First-principles data

Mn3AsC (space group Pm-3m) by PBEsol (remark: not the ground state) -> electronic density of states near the Fermi level (within about 0.2 eV) 0.908 states/eV per atom, spin polarisation near the Fermi level 17.92 %, max. atomic spin moment ms 0.937 μB
orthorhombic SiGe9 (space group Imm2, no. 44) by PET-OMat-S (machine-learned potential) -> K0 58 GPa
tetragonal lead titanate, +1.6% biaxial strain in the (110) plane, other dimensions held by GW (G0W0 from PBE) -> calculated E_gap 3.60 eV
A15 vanadium-gallium (space group Pm-3n, no. 223), at 4 GPa by PBE -> calculated E_gap 0.00 eV [experimental value: V3Ga (Pm-3n) at ambient pressure: band gap 0 eV (a metal, no gap)]
hexagonal CuScO2 (copper scandium oxide) (space group P63/mmc, no. 194), on the lattice of CuInO2 by PBE -> conduction-band effective mass 0.68 m_0
rhombohedral Zn2AsBr (space group R3m, no. 160) by PBE+D3(BJ) -> mean atomic volume 25.0 A^3/atom
monoclinic NbSnBi (space group Cc, no. 9) by PET-OMat-S (machine-learned potential) -> E_f -0.04 eV atom⁻¹
rhombohedral NaLiClI (space group R3m, no. 160) by CHGNet 0.3.0 (machine-learned potential) -> mean atomic volume 25.2 A^3/atom